Experimentally, BaHgSe2 (Pmc21) has a band gap of 1.56 eV (optical diffuse reflectance spectroscopy). When BaHgSe$_{2}$ (barium mercury selenide) (No. 26) is calculated with HSE06, the calculated band gap is 1.63 eV.
Experimentally, Th3N4 (R-3m) has a band gap of 1.7 eV. When Th3N4 (R-3m) is calculated with PBE0, the calculated band gap is 3.11 eV.
In experiments on NiI2 (R-3m), the optical gap is 1.25 eV. When CdCl2-type NiI$_{2}$ (No. 166) is calculated with LDA, the calculated band gap is 0.00 eV.
When PbCs4Br6 (R-3c) is measured, the optical gap is 3.6 eV (powder, 295 K, diffuse reflectance). When zero-dimensional perovskite PbCs$_{4}$Br$_{6}$ is calculated with B3LYP, the calculated band gap is 5.19 eV.